Calculated properties

Sc₂N in I4₁/amd, no. 141 | r2SCAN | volume: 16.0 Å³/atom
CuHf2As3 in P-4m2 | r2SCAN | volume: 18.0 Å³/atom
alpha′-Ag₃In | WC | volume: 18.1 Å³/atom [experiment: volume 17.79 Å³/atom (diffraction)]
MgTiN2 in R-3m | SCAN | volume: 9.7 Å³/atom